| compound | space group | system | theory | result | lab value |
|---|---|---|---|---|---|
| NaInO2 (sodium indate) | R-3m | at the r2SCAN geometry | DD-r²SCANH with spin-orbit coupling | calculated smallest direct gap 5.03 eV | band gap = 3.9 eV (powder) |
| rock-salt tantalum(IV) carbide | - | - | MS2 | unit cell dimension a 4.443 Å | a = 4.456 Å |
| alpha-elemental tin | - | - | r2SCAN | long-wavelength transverse optical (TO) phonon frequency 188 cm^-1; Γ-point LO phonon wavenumber 188 cm^-1 | zone-centre TO phonon = 200 cm⁻¹ (diamond, k = 0), zone-centre LO phonon = 6 THz (α (diamond type)) |
| orthorhombic CsPbBr3 | Pnma | - | r²SCAN+D3, Reuss's bound, as under hydrostatic pressure | bulk elastic modulus 18 GPa | bulk modulus = 17.5 GPa (orthorhombic perovskite, 300 K, high-pressure synchrotron powder XRD) |